First-principles data

hafnium titanate (P4/nbm, no. 125), geometry optimized from the Pban phase by DFT-PBE => volume per atom 11 Å3/atom
GeSi2 (C2/m, no. 12), uniaxial [100] strain of +3.6% by DFT (LDA) => volume per atom 21 Å3/atom
FeCoPdNi (Pmmm), +3% uniaxial strain along [010] by DFT-r2SCAN => DOS within ~0.2 eV of E_F 0.459 states/eV per atom, average v_F 4.747 10⁵ m/s, spin polarization ratio near the Fermi energy -39.15 %, maximum local spin moment 3.125 μB
zirconium orthosilicate (F-43m, no. 216) by DFT-PBE (remark: doubtful) => cell length a 8.293 Å, mean Zr-site bond distance (CN = 4) 1.947 Å
Y2GeSiO7 (Cm), -1% biaxial strain in the (001) plane by DFT-PBEsol => electron effective mass m* 0.47 m₀
Ga3Al3As5P (P3m1, no. 156) by DFT-PBE => heat of formation -0.4 eV per atom
hcp ruthenium metal (P63/mmc, no. 194), -0.5% biaxial strain parallel to (0001) by PET-OMat-S (machine-learned potential) => lowest ω_opt(Γ) (< 0 if imaginary) 188.1 cm^-1
magnesium orthogermanate (Fd-3m, no. 227), under biaxial strain of +2% in the (110) plane, other dimensions fixed by DFT-PBEsol => static ε_r 9
germanium(II) sulfide (R3m, no. 160) by DFT (LDA) => bulk elastic modulus 58 GPa; vs experiment: GeS (alpha-SnS type, Pnma): bulk modulus 40.7 GPa
Si3C5, two-dimensional structure, -1.6% in-plane biaxial strain by GFN1-xTB (tight binding) => strain energy 5.314 meV per atom, mean in-plane 2D stress (positive = tensile) -2.588 N/m
BeGeAs2 (R3m, no. 160), constrained to the BeSnAs2 lattice by DFT-PBE => mean nearest-neighbor separation 2.430 Å, mean Ge-site bond distance (CN = 4) 2.559 Å
BaHfMoO6 (F-43m) by DFT-PBE (remark: doubtful) => lowest ω_opt(Γ) (< 0 if imaginary) 31.94 cm^-1
hafnium titanium selenide (Hf2TiSe6) (P-3m1, no. 164), +1.6% biaxial strain parallel to (11-20) by r2SCAN+D3(BJ) (remark: doubtful: so small a gap may close between the k-points) => computed band-gap energy 0.0 eV
manganese(IV) oxide (P42nm, no. 102), +2% biaxial strain parallel to (001) by DFT-PBE (remark: doubtful) => hole eff. mass (directional harmonic avg.) 2.220 m₀, strain energy 7.856 meV per atom
scandium aluminum phosphide (Sc5Al2P7) (C2/m, no. 12), +2% biaxial strain parallel to (010) by vdW-DF-cx => volume per atom 18 Å3/atom
diantimony pentoxide (P21/c, no. 14), -0.8% biaxial strain parallel to (100) by DFT-r2SCAN => computed minimum direct energy gap 1.107 eV
Hg2Cd (I4/mmm) by PBE+D4 (remark: doubtful) => average v_F 10.27 10⁵ m/s
tin(IV) selenide, two-dimensional structure, +1.2% in-plane biaxial strain by DFT-PBE => VBM depth below vacuum 6.2 eV
barium manganese molybdenum oxide (Ba2MnMoO6) (Fm-3m, no. 225), +4.5% biaxial strain parallel to (001) by DFT-PBEsol => volume per atom 14 Å3/atom; vs experiment: unstrained Ba2MnMoO6 (Fm-3m): volume 13.62 Å³/atom (diffraction)
niobium fluoride (Nb2F) (Fmmm, no. 69) by PET-MAD-S 1.6 (machine-learned potential) => lowest ω_opt(Γ) (< 0 if imaginary) 138.9 cm^-1
SnSSe, sheet by DFT-PBE => conduction band minimum below the vacuum level 5.3 eV
V4GeSn3 (Cm, no. 8) by DFT-PBEsol => lowest ω_opt(Γ) (< 0 if imaginary) -41.45 cm^-1
beta-ZnP2 (P21/c) by DFT-PBE => volume per atom 20 Å3/atom; vs experiment: ZnP2 (P41212): volume 19.99 Å³/atom (diffraction)
barium strontium tin oxide (Ba2SrSn3O9) (P4/mmm, no. 123) by MACE-MPA-0 (machine-learned potential) => volume per atom 14 Å3/atom